Calculated properties

According to TPSS, Pb2TiZrO6 in Pmm2 (remark: doubtful: it includes the strain energy of another functional's geometry) has an E_form of -2.44 eV per atom.

At the GGA-PBE level, Ba2HfO4 in I4/mmm, #139 shows an average volume per atom of 16.9 Å^3/atom.

According to PBEsol+D3(BJ), ordered InP0.5As0.5 in P3m1, #156 has an elastic modulus C33 of 125.3 GPa, an elastic modulus C44 of 23.48 GPa, a VRH Poisson's ratio of 0.310, a calculated Vickers hardness (empirical relation) of 4.359 GPa, a longitudinal acoustic velocity (polycrystalline average) of 4.453 km/s and a polycrystalline shear wave velocity of 2.336 km/s.

At the revPBE level, YScAlN3 in Imm2, #44 (remark: doubtful) shows an effective mass of electrons of 0.30 m0.

According to HSE06@PBE, SnGe2SiO8 in Cmm2, #35 (-2% biaxial strain in the (001) plane) has a calculated energy band gap of 3.45 eV.

According to r2SCAN+rVV10, RbInH4 in I-4m2 has a m_h* (harmonic average over directions) of 0.853 m0.

According to PBE+D3(BJ), α-PbO in P4/nmm has a lowest zone-center optical phonon frequency (negative if imaginary) of 80.92 cm-1.

At the GGA-PBEsol level, ordered Sc0.5In0.5N in P-6m2, #187 (+1.2% uniaxial strain along [0001]) shows an average strain perpendicular to the loading direction of -0.315 %.

At the PBEsol+D3 level, CdInAlO4 in R3m, #160 (+2% uniaxial strain along [11-20]) shows a calculated E_g^dir of 1.054 eV.

According to rev-vdW-DF2, MnBi2P2I2 in R-3m, #166 has an average volume per atom of 27.7 Å^3/atom.

When unstrained ZnTe (F-43m) is measured, the electronic permittivity is 7.28 (300 K). When unstrained ZnTe (cubic, point group -43m, F-43m) is measured, the refractive index is 3.01 (single crystal, at 616 nm). At the GGA-PBEsol level, cubic ZnTe (+1.5% biaxial strain in the (001) plane) (remark: doubtful) shows an average ε_∞ of 9.139 and a n_∞ (orientational average) of 3.023.

At the B3PW91 level, AlB3N4 in Pmm2, #25 shows a calculated energy band gap of 4.39 eV.

When unstrained MoP (P-6m2) is measured, the volume is 14.35 Å³/atom (diffraction). At the SevenNet-l3i5 (machine-learned potential) level, MoP in P-6m2 (+2% biaxial strain in the (10-10) plane) shows an average volume per atom of 14.8 Å^3/atom.

When Sr2Cu3O4Br2 (I4/mmm) is measured, the volume is 18.22 Å³/atom (diffraction). According to PW91, Sr2Cu3O4Br2 in I4/mmm (remark: doubtful) has an average volume per atom of 18.8 Å^3/atom.

At the GGA-PBE level, Au5HgSbO6 in P-31c (on the lattice of Ag5HgSbO6) shows a ⟨d_NN⟩ of 2.136 Å and an average first-shell bond length around the Au site of 2.221 Å.

Experimentally, SrO (Fm-3m) has a smallest direct gap of 5.79 eV (NaCl type, single crystal, 2 K, direct gap at X point). At the B3LYP level, rock-salt SrO in Fm-3m shows a calculated E_g^dir of 5.329 eV.

Experiment gives CsI (Pm-3m) a highest zone-centre phonon of 63.71 cm⁻¹ (measured phonon dispersion). At the GGA-PBE level, CsI in Fm-3m, #225 (remark: without LO-TO splitting) shows a top zone-centre optical mode of 54 cm-1.

At the r²SCAN level, Pb3Sn2Se5 in C2/m (on the lattice of Pb3Sn2S5) shows a ⟨d_NN⟩ of 2.922 Å and an average nearest-neighbor distance at the 6-coordinate Se site of 2.957 Å.

At the GGA-PBEsol level, Zr2SnO3 in P-6m2 shows an average volume per atom of 13.9 Å^3/atom.

At the r2SCAN+rVV10 level, Sc2AlP3 in P-6m2 (at 2.5 GPa) shows an electronic DOS in a window of about ±0.2 eV centered on the Fermi energy of 0.159 states/eV per atom.

At the SevenNet-0 (machine-learned potential) level, HfZrTa3NbC6 in Cm, #8 (+2.25% uniaxial strain along [001], other dimensions held) shows a strain energy E_s of 8.437 meV/atom and a σ_uniaxial (tensile > 0) of 10.05 GPa.

According to r²SCAN, Y2Ni2Ga2O9 in Pbam, #55 has a max. atomic spin moment m_s of 1.210 μ_B.

According to SevenNet-l3i5 (machine-learned potential), anatase-type ZrO2 has an energy difference ΔE with respect to the fluorite structure of -55.01 meV/atom.

According to r2SCANh, spinel ZnCr2O4 (remark: not the ground state) has a magnetic moment of 0.86 μB/atom.

According to MACE-MPA-0 (machine-learned potential), Fe2Co3Ni3 in Pmc21 (remark: without LO-TO splitting) has a top zone-centre optical mode of 248 cm-1.

At the r2SCAN+D3(BJ) level, SnSTe in P3m1, #156 (+1% uniaxial strain along [0001]) shows a cell parameter a of 3.880 Å, a lattice constant c of 25.32 Å, a density of 5.600 g/cc, a ⟨d_NN⟩ of 2.748 Å, a shortest bond length from S to its first coordination sphere of 2.630 Å and a maximum first-shell S–neighbour separation r_max of 2.650 Å.

At the DFT-LDA level, ZnB4Pb in Pmmm, #47 shows a calculated energy band gap of 0.00 eV.

When SiO2 (P42/mnm) is measured, the highest zone-centre phonon is 966.2 cm⁻¹ (Raman). According to GGA-PBEsol, SiO2 in Pna21 (remark: without LO-TO splitting) has a top zone-centre optical mode of 1175 cm-1.

At the GGA-PBEsol level, TaNbMo2 in P2/m shows a lowest zone-center optical phonon frequency (negative if imaginary) of 148.8 cm-1.

As measured, WS2 (P63/mmc) has a formation enthalpy of -0.896 eV/atom (298 K). At the r²SCAN level, WS2 in Pa-3 (remark: doubtful: it includes the strain energy of another functional's geometry) shows an E_form of -0.24 eV per atom.

According to HSE, a sheet of ZrPb3S8 has an electron affinity of 6.55 eV.

In the lab, V3Ge (Pm-3n) shows a band gap of 0 eV (A15, a metal, no gap). At the optB88-vdW level, A15 V3Ge shows a calculated energy band gap of 0.00 eV.